AlB2-type HfB2 (space group P6/mmm); PW91; V/N: 10 Å^3/atom; vs measured: volume = 9.90 Å³/atom (diffraction)
Cs2ScAgCl6 (space group P4/mmm, tetragonal), P4/mmm configuration, 67% heteroatomic pairs; CHGNet 0.3.0+D3(BJ) (machine-learned potential); ΔE vs. Fm-3m order: 18.34 meV per atom
Ag2HgTiO4 (space group P-3m1); MACE-MPA-0 (machine-learned potential); elastic stiffness coefficient c11: 117.2 GPa; elastic stiffness coefficient c12: 60.52 GPa; elastic stiffness coefficient c13: 83.98 GPa; elastic stiffness coefficient c33: 229.8 GPa; elastic stiffness coefficient c44: -12.32 GPa
Mo4S4SeTe3 (space group P3m1), -0.5% biaxial strain in the (0001) plane; rev-vdW-DF2; V/N: 21 Å^3/atom